Simulation summary

1. ordered Cs0.5Rb0.5GeF3 (space group Pm, #6): r2SCAN mean atomic volume 21.3 Å3/atom
2. La2EuCaMg2 (space group I4/mmm, #139): PBEsol computed energy band gap 0.00 eV
3. Zn2SO (space group P-4m2, #115): LDA (VWN) computed energy band gap 0.44 eV [expt.: ZnO0.5S0.5 (alloy): band gap 2.6 eV (film)]
4. CuAu3Ag8 (space group C2/m): EAM (force field) B0 122 GPa
5. TaNbV3 (space group Cm, #8), 3 GPa: r2SCAN lowest zone-center optical phonon frequency (negative if imaginary) 132.4 cm⁻¹
6. kesterite CuAgZnSnS4: HSE06 computed energy band gap 1.22 eV [expt.: CuAgZnSnS4 (I-4): band gap 1.57 eV (film, reflectance)]
7. K2SnBr4 (space group C2/m, #12): HSE06 computed minimum direct energy gap 3.278 eV
8. SrNiGe3 (space group Fmm2, #42): HSE12s density of electronic states g(E) within roughly 0.4 eV on either side of the Fermi level 0.273 states/eV per atom